{"compound": "HfZrS4", "space_group": "P2/m, no. 10", "system": "nanosheet, 2L", "method": "r²SCAN+D3(BJ)-ATM", "ionisation energy [eV]": 6.73}
{"compound": "(10-10) chromium(III) fluoride surface", "space_group": "R-3c, no. 167", "system": "7.1-Å-thick slab", "method": "r2SCAN", "maximum site-projected spin moment [Bohr magnetons]": 2.398}
{"compound": "6H-lead iodide", "system": "nanosheet, 3L", "observed": "PbI2 (R-3m): band gap = 2.98 eV (film, 1 layer, scanning tunnelling spectroscopy)", "method": "HSE06@PBE", "theoretical smallest valence-to-conduction band gap at the same k-point [eV]": 2.961}
{"compound": "Al2PBi", "space_group": "R-3m, no. 166", "system": "Hf_Al defect, doped with 12.5% hafnium and biaxially strained by -1.2% in the (0001) plane", "method": "TPSS", "average DOS within approximately ±0.4 eV of the Fermi level [states/eV per atom]": 0.471}